crystal; space group; theory; formation enthalpy [eV per atom]; experimental value
cubic BN; F-43m, #216; r2SCAN+rVV10; -1.39; formation enthalpy -266.9 kJ/mol (powder, 298.15 K, fluorine bomb calorimetry)
orthorhombic Cd2HgY3Cs3Se9; Cmcm, #63; r2SCAN+rVV10; -1.56; -
cubic SnAu6Cs12; Im-3, #204; r2SCAN; -0.24; -
Y2RhSi2; C2/m; r2SCAN; -1.03; -
tetragonal Zn3MgSe4; I-42m, #121; HSE06; -1.00; -
LuZrCo4B4; P4/mmm; r2SCAN; -0.57; -
orthorhombic In2HgCu2S5; C2221, #20; r2SCAN+rVV10; -0.55; -
monoclinic InZnAgTe3; Cm, #8; r2SCAN; -0.43; -
trigonal CoLa8BaSi6O26; P3, #143; r2SCAN; -3.41; -
Sr2CdO3; Immm; r2SCAN; -2.39; -
orthorhombic SnPdSc; Pnma, #62; r2SCAN; -0.85; -
cubic SiN2; Pa-3, #205; r2SCAN; -0.63; -